According to r²SCAN, ScHfSb (space group I4/mmm, no. 139) has a volume of 22.7 Å³ per atom.

At the GGA-PBEsol level, La3B2N3 (space group P2/m) shows a volume of 16.2 Å³ per atom.

At the r²SCAN level, SnCl3 (space group C2, no. 5) shows a volume of 31.3 Å³ per atom.

According to r²SCAN, Y2ZrO5 (space group P-1) has a volume of 13.7 Å³ per atom.

According to r²SCAN, ErNb4C5 (space group R-3m) has a volume of 11.9 Å³ per atom.

At the r²SCAN level, Y2AuIn (space group Fm-3m, no. 225) shows a volume of 25.0 Å³ per atom.

According to HSE06+D3, LaBi2Te3I3 (space group P31m) has a volume of 37.5 Å³ per atom.

At the r²SCAN level, MoRh2B2 (space group P3_1, no. 144) shows a volume of 10.9 Å³ per atom.

According to r2SCAN+rVV10, LiIn3P2S2 (space group P-4m2, no. 115) has a volume of 23.9 Å³ per atom.

According to r²SCAN, TiNi2Zn (space group Fm-3m, no. 225) has a volume of 12.3 Å³ per atom.

According to r²SCAN, CuGa2S3Br (space group Cm) has a volume of 21.6 Å³ per atom.

According to r²SCAN, La3Cu3Sb4 (space group I-43d, no. 220) has a volume of 24.2 Å³ per atom.

At the r2SCAN+rVV10 level, Tl3LaCu2S4 (space group C2/m) shows a volume of 24.6 Å³ per atom.

In experiments on KBiO2 (C2/c), the volume is 18.92 Å³/atom (diffraction). At the GGA-PBEsol level, KBiO2 (space group C2/c, no. 15) shows a volume of 18.8 Å³ per atom.

According to r²SCAN, ZnSnS2 (space group Pbca, no. 61) has a volume of 24.7 Å³ per atom.

According to r²SCAN, CaSiH (space group Cmcm, no. 63) has a volume of 16.8 Å³ per atom.